Formula; Space group; Method; V/N [Å³ per atom]; experiment
NaAl3Ti2O9; R-3; r²SCAN; 10.0; -
LaRu2SiN; Cmcm; PBEsol; 15.3; -
Pt2PdTi; No. 129; r²SCAN; 15.0; -
PtZr; No. 63; r²SCAN; 19.1; PtZr (Pm-3m): volume 18.13 Å³/atom (diffraction)
Tb2Al3C3H2; P63/mmc; r²SCAN; 12.2; -
Ga5AlB6O18; No. 147; r²SCAN; 8.5; -
PtCaF6; No. 163; r²SCAN+rVV10; 14.2; PtCaF6 (R-3): volume 14.64 Å³/atom (diffraction)
BiLiK2; No. 194; HSE06+D3; 32.5; -
Pt2PdCs2S4; No. 69; r²SCAN+rVV10; 26.1; -
SrPd6Sn; P4/mmm; r²SCAN; 17.3; -
PtNiSi; No. 62; r²SCAN; 12.6; -
SrAgBi; P63/mmc; r²SCAN+rVV10; 29.5; volume 29.10 Å³/atom (diffraction)
WBeN2; No. 194; r²SCAN; 8.3; -
Rb3Sb2Cl9; P-3m1; r²SCAN+rVV10; 30.7; -
RaAuAs; P-6m2; r²SCAN+rVV10; 28.6; -
PrIrGe; P4/nmm; r²SCAN; 21.5; -
TaOF3; No. 63; r²SCAN+rVV10; 12.8; -
La3Si6N11; No. 100; r²SCAN; 12.6; volume 12.59 Å³/atom (293 K, diffraction)
Pd2Pt2In; C2/m; r²SCAN; 15.9; -
PrP5; No. 11; r²SCAN; 21.9; -
SrThPt2; Pmmn; r²SCAN+rVV10; 25.2; -
RhScTe; No. 216; r²SCAN+D4; 20.4; -
Pt4PdSi; No. 140; r²SCAN; 14.8; -
NiTh; No. 63; r²SCAN+rVV10; 21.2; NiTh (Pnma): volume 21.84 Å³/atom (diffraction)